When Hg₂S₃SeSi (P1) is calculated with r2SCANh (remark: doubtful: it includes the strain energy of another functional's geometry), the ΔE_mix vs. I4̄ Hg₂SiS₄ and I4̄ Hg₂SiSe₄ is 1.668 meV per atom.
We ran vdW-DF-cx on As₂O₈SrZr (C2/m) (at a pressure of 12 GPa) and found that its computed band gap is 3.74 eV.
When Mg₂O₇V₂ (P1̄) (-3% equibiaxial strain in (010)) is calculated with PET-MAD-S 1.6 (machine-learned potential), the V/N is 11.7 Å³ per atom. Measurements on unstrained Mg2O7V2 (P-1) find a volume of 12.13 Å³/atom (diffraction).
When CdZn4S4Se (I-4m2) is calculated with r2SCAN meta-GGA, the ε(0) is 9.0.
We ran r2SCAN meta-GGA on BaBr₅SbSr₃ (Imm2) and found that its ε(0) is 8.4.
When BaPb₂S₃ (P3̄m1) is calculated with PET-OMat-S (machine-learned potential), the C44 is 37.29 GPa, the Hill-averaged Poisson ratio is 0.267, the vL (polycrystal) is 3.649 km/s, the transverse wave speed cT in a polycrystalline solid is 2.058 km/s and the Debye characteristic temperature from elastic data is 221.3 K.
We ran PET-OMat-S (machine-learned potential) on BeGeK₂Te₄ (I4̄) (remark: without LO-TO splitting) and found that its maximum zone-center phonon frequency (no LO-TO splitting) is 435 1/cm.
When As₂Ca₃P (P6̄2m) (-0.75% uniaxial deformation along [0001]) is calculated with r2SCAN meta-GGA, the unit-cell parameter a is 7.790 Å, the c is 5.804 Å, the crystallographic density Dx is 3.278 g/cc, the mean NN distance is 2.701 Å, the minimum first-shell distance around As is 2.539 Å and the d_max from As to its first coordination shell is 2.539 Å.
When 10H-CSi (P3m1) (-0.5% equibiaxial strain in (101̄0)) is calculated with GFN1-xTB (tight binding), the ΔE vs. the undeformed cell is 0.808 meV per atom and the mean biaxial stress (tension positive) is -2.303 GPa.
When CaCo2Si2 (I4/mmm) (+2.4% biaxial strain in the (001) plane) is calculated with HSE06 hybrid DFT, the wavenumber of the lowest-lying optical phonon at the Brillouin zone centre (negative if imaginary) is 205.3 1/cm.
When chalcopyrite GeMgP₂ is calculated with PBEsol+D3(BJ), the wavenumber of the lowest-lying optical phonon at the Brillouin zone centre (negative if imaginary) is 92.16 1/cm.
We ran r2SCAN meta-GGA on ordered Ga₀.₅Al₀.₅N (R3m) (+1% [112̄0] uniaxial strain, lateral dimensions fixed) and found that its computed band gap is 3.10 eV.
When SrPt3Zn2 (P6/mmm) is calculated with r2SCAN meta-GGA, the ab-plane electron-phonon resistivity at 300 K is 21.53 μΩ-cm, the 300 K lattice-scattering resistivity along c is 4.861 μΩ-cm, the λe-ph is 0.282 and the electron mean free path at 300 K is 13.82 nm.
We ran HSE06 hybrid DFT on ordered Al₀.₅In₀.₅F₂ (C2/c) (remark: doubtful) and found that its computed band gap is 3.39 eV.
We ran evGW0@r2SCAN on InNi₂SbTi₂ (I4̄2d) and found that its computed band gap is 0.86 eV.
When Si₂Te (Cmcm) (at a pressure of 8 GPa) is calculated with rVV10 (remark: without LO-TO splitting), the maximum zone-center phonon frequency (no LO-TO splitting) is 522 1/cm.